Computed values

r²SCAN run on BeSr2Si2O7 [P-42_1m, tetragonal] (remark: without LO-TO splitting) finished: maximum zone-center phonon frequency (no LO-TO splitting) = 994 cm⁻¹
PBE0 run on Sr2Br3F13 [P-1, triclinic] (remark: without LO-TO splitting) finished: maximum zone-center phonon frequency (no LO-TO splitting) = 613 cm⁻¹
PBE0 run on LuBeF5 [Pnma] (remark: without LO-TO splitting) finished: maximum zone-center phonon frequency (no LO-TO splitting) = 934 cm⁻¹
r²SCAN run on Al2O3 [Pnnm, orthorhombic] (remark: without LO-TO splitting) finished: maximum zone-center phonon frequency (no LO-TO splitting) = 968 cm⁻¹ [experiment: Al2O3 (corundum, R-3c): highest zone-centre phonon 751 cm⁻¹ (ceramic, Raman backscattering)]
r2SCAN+rVV10 run on LiBF4 [Cmcm, orthorhombic] (remark: without LO-TO splitting) finished: maximum zone-center phonon frequency (no LO-TO splitting) = 1176 cm⁻¹
PBE0 run on SrN3F [P-6m2, hexagonal] (remark: without LO-TO splitting) finished: maximum zone-center phonon frequency (no LO-TO splitting) = 2204 cm⁻¹
r2SCANh run on TiLiOF3 [P2_1, monoclinic] (remark: without LO-TO splitting) finished: maximum zone-center phonon frequency (no LO-TO splitting) = 869 cm⁻¹
PBEsol+U run on FeCa4O5 [C2/m, monoclinic] (remark: without LO-TO splitting) finished: maximum zone-center phonon frequency (no LO-TO splitting) = 447 cm⁻¹
r2SCAN+U run on inverse trirutile WV2O6 (remark: without LO-TO splitting) finished: maximum zone-center phonon frequency (no LO-TO splitting) = 843 cm⁻¹
HSE run on TaInOF4 [P4/mmm, tetragonal] (remark: without LO-TO splitting) finished: maximum zone-center phonon frequency (no LO-TO splitting) = 631 cm⁻¹
r2SCAN0 run on Na2HfF6 [P-3m1] (remark: without LO-TO splitting) finished: maximum zone-center phonon frequency (no LO-TO splitting) = 633 cm⁻¹
r2SCANh run on Cs3Hf3Ge3TaO16 [R3m, rhombohedral] (remark: without LO-TO splitting) finished: maximum zone-center phonon frequency (no LO-TO splitting) = 892 cm⁻¹
r2SCANh run on GaAcO3 [R-3c, rhombohedral] (remark: without LO-TO splitting) finished: maximum zone-center phonon frequency (no LO-TO splitting) = 733 cm⁻¹
r²SCAN run on Sr3Hf2O7 [Cmc21] (remark: without LO-TO splitting) finished: maximum zone-center phonon frequency (no LO-TO splitting) = 808 cm⁻¹
HSEsol run on CuSi2P3 [Cmc2_1, orthorhombic] (remark: without LO-TO splitting) finished: maximum zone-center phonon frequency (no LO-TO splitting) = 537 cm⁻¹
r2SCAN+rVV10 run on NdSe2 [P21/c] (remark: without LO-TO splitting) finished: maximum zone-center phonon frequency (no LO-TO splitting) = 209 cm⁻¹
HSE run on MgTe [Fm-3m, cubic] (remark: without LO-TO splitting) finished: maximum zone-center phonon frequency (no LO-TO splitting) = 143 cm⁻¹ [experiment: MgTe (phase not stated): zone-centre TO phonon 235 cm⁻¹ (300 K, Raman spectroscopy)]
r2SCANh run on Al6Ga2P6S3 [Cmc2_1, orthorhombic] (remark: without LO-TO splitting) finished: maximum zone-center phonon frequency (no LO-TO splitting) = 536 cm⁻¹
r²SCAN run on Ta3Y2SmO12 [C2/c, monoclinic] (remark: without LO-TO splitting) finished: maximum zone-center phonon frequency (no LO-TO splitting) = 833 cm⁻¹
r2SCANh run on NaCl-type SrTe (remark: without LO-TO splitting) finished: maximum zone-center phonon frequency (no LO-TO splitting) = 117 cm⁻¹
HSE run on KN3H [P1] (remark: without LO-TO splitting) finished: maximum zone-center phonon frequency (no LO-TO splitting) = 3577 cm⁻¹
r2SCAN+U run on V3Nb6O11 [P-3m1, trigonal] (remark: without LO-TO splitting) finished: maximum zone-center phonon frequency (no LO-TO splitting) = 652 cm⁻¹
r²SCAN run on AlCaAsO4 [Ccc2, orthorhombic] (remark: without LO-TO splitting) finished: maximum zone-center phonon frequency (no LO-TO splitting) = 829 cm⁻¹
r2SCAN0 run on Ba2SiO4 [P2_13, cubic] (remark: without LO-TO splitting) finished: maximum zone-center phonon frequency (no LO-TO splitting) = 986 cm⁻¹ [experiment: Ba2SiO4 (Pnma): highest zone-centre phonon 910 cm⁻¹ (powder, Raman)]
r2SCAN+rVV10 run on Bi4Sb2O9 [Aem2, orthorhombic] (remark: without LO-TO splitting) finished: maximum zone-center phonon frequency (no LO-TO splitting) = 698 cm⁻¹
r2SCAN+U run on CuGdLaO4 [Pbcm, orthorhombic] (remark: without LO-TO splitting) finished: maximum zone-center phonon frequency (no LO-TO splitting) = 647 cm⁻¹
PBE0 run on ScLaO3 [R3c, rhombohedral] (remark: without LO-TO splitting) finished: maximum zone-center phonon frequency (no LO-TO splitting) = 694 cm⁻¹
r²SCAN run on CaB2O4-I (remark: without LO-TO splitting) finished: maximum zone-center phonon frequency (no LO-TO splitting) = 1612 cm⁻¹
r²SCAN run on MgB2O4 [I4_1/acd, tetragonal] (remark: without LO-TO splitting) finished: maximum zone-center phonon frequency (no LO-TO splitting) = 1525 cm⁻¹
r2SCAN+rVV10 run on In8As2Se9 [P3, trigonal] (remark: without LO-TO splitting) finished: maximum zone-center phonon frequency (no LO-TO splitting) = 250 cm⁻¹
B3LYP run on SrGe3Se4 [R3m, rhombohedral] (remark: without LO-TO splitting) finished: maximum zone-center phonon frequency (no LO-TO splitting) = 184 cm⁻¹
r2SCAN+rVV10 run on Bi2BaO4 [C2/m, monoclinic] (remark: without LO-TO splitting) finished: maximum zone-center phonon frequency (no LO-TO splitting) = 662 cm⁻¹